| crystal | space group | system | functional | remark | result | measured |
|---|---|---|---|---|---|---|
| In2Ga3N4Sb | Cm | - | GGA-PBEsol | - | mean atomic volume 15.4 A^3/atom | - |
| NiNb3 | Pm-3n | - | SevenNet-l3i5 (machine-learned potential) | - | lowest zone-center optical phonon frequency (negative if imaginary) 87.67 cm⁻¹ | - |
| zinc-blende HgSe | F-43m | - | GGA-PBEsol | - | mean atomic volume 28.8 A^3/atom | volume 28.07 Å³/atom (diffraction) |
| L12 Ni3Mn | Pm-3m | +1.6% equibiaxial strain in (001) | GGA-PBEsol | without LO-TO splitting | highest Γ-point phonon frequency 297 cm⁻¹ | - |